Simulation summary

| formula | symmetry | case | experimental value | functional | remark | result |
|---|---|---|---|---|---|---|
| As₂CsMg₄P | P4/mmm, #123 | - | - | HSE06 | - | calculated widest gap in the density of states around E_F 1.958 eV; calculated E_LUMO − E_HOMO 1.958 eV |
| cesium lithium thorium selenide (Cs₂Li₂ThSe₄) | C2/m, #12 | - | - | LAK | - | calculated widest gap in the density of states around E_F 2.650 eV; calculated E_LUMO − E_HOMO 2.650 eV |
| cesium mercury indium selenide (CsHg₂InSe₄) | I222, #23 | - | - | HSE06 | - | calculated widest gap in the density of states around E_F 2.464 eV; calculated E_LUMO − E_HOMO 2.464 eV |
| cadmium zinc telluride (CdZnTe₂) | P3m1, #156 | - | - | AM05 | - | calculated widest gap in the density of states around E_F 0.677 eV; calculated E_LUMO − E_HOMO 0.677 eV |
| Rb2NiF5 | P4/mmm | Cs substituting for Rb, 1 in 8 | - | r2SCAN | - | calculated widest gap in the density of states around E_F 0.603 eV; calculated E_LUMO − E_HOMO 0.603 eV |
| NaHCN₂ | Pbcm, #57 | point defect Oᵢ×, 40-atom cell | - | HISS | - | calculated widest gap in the density of states around E_F 5.368 eV; calculated E_LUMO − E_HOMO 5.368 eV |
| Ge₂O₇SnZn | C2, #5 | point defect Al_Sn, 1 in 4 | - | HSE06 | - | calculated widest gap in the density of states around E_F 3.681 eV; calculated E_LUMO − E_HOMO 0.339 eV; net spin magnetization integrated over the cell 1 μB; largest atomic spin magnetic moment 0.191 μB |
| orthorhombic copper metagermanate | - | point defect Bi_Ge, 25% Bi | undoped CuGeO3 (Pmma): optical gap 3.5 eV (roughly, at an unstated temperature, from the absorption edge) | HSE06+D3(BJ) | not the ground state; doubtful | calculated widest gap in the density of states around E_F 0.590 eV |